Simulation summary

With r²SCAN, we obtain for Zr2RuO6 [P42/mnm] a calculated smallest valence-to-conduction band separation at the same k-point of 0.68 eV. Calculations on cubic perovskite BaNbO$_{3}$ with r²SCAN yield a V/N of 13.8 Å³/atom. As measured, it has a volume of 13.18 Å³/atom (diffraction). With r²SCAN, we obtain for Ag$_{2}$Cd$_{5}$SnO$_{8}$ [I4/mmm] a theoretical density of 8.09 g cm⁻³, a decomposition energy (negative if stable) of 155 meV per atom, an atomisation energy per atom of 3.34 eV/atom and a N(E$_{F}$) of 0.15 per eV per atom. With r²SCAN, we obtain for Ag$_{2}$Cu$_{3}$O$_{6}$ [C2/m] a V/N of 11.9 Å³/atom.